Within PBEsol, TaMo2 [P-3m1, #164] is found to have a bulk elastic modulus of 257 GPa.
Within PBEsol, CuAu-ordered GaAlN2 [P-4m2] (+1.6% biaxial strain in the (001) plane) is found to have a bulk elastic modulus of 184 GPa.
AlB2-type tantalum diboride was studied in PET-OMAD-S (machine-learned potential), where its bulk elastic modulus equals 268 GPa. In experiments on it, the bulk modulus is 336.3 GPa (AlB2-type hexagonal, powder, equation of state from high-pressure X-ray diffraction).
YGaN2 [P-4m2] was studied in PBE, where its bulk elastic modulus equals 126 GPa.
Within PET-OMAD-S (machine-learned potential), Ca6As2PI3 [C2/m] is found to have a bulk elastic modulus of 31 GPa.
Within PBEsol, dilithium oxide [Fm-3m, #225] is found to have a bulk elastic modulus of 84 GPa. In experiments on it, the bulk modulus is 82 GPa (300 K, from elastic constants by inelastic neutron scattering).
Within PBEsol, chalcopyrite magnesium germanium diphosphide is found to have a bulk elastic modulus of 69 GPa.
Within PBEsol, AgNi2Sn [Fm-3m] is found to have a bulk elastic modulus of 158 GPa.
Within PBEsol, Al4As3P [P-43m, #215] is found to have a bulk elastic modulus of 76 GPa.
MoZrTiN3 [I4mm] was studied in PBEsol, where its bulk elastic modulus equals 282 GPa.
matlockite-type BaFBr was studied in PBEsol, where its bulk elastic modulus equals 43 GPa. Experiment gives it a bulk modulus of 42 GPa (powder, high-pressure X-ray diffraction).
Within PBEsol, CuAl [P2/m] is found to have a bulk elastic modulus of 121 GPa.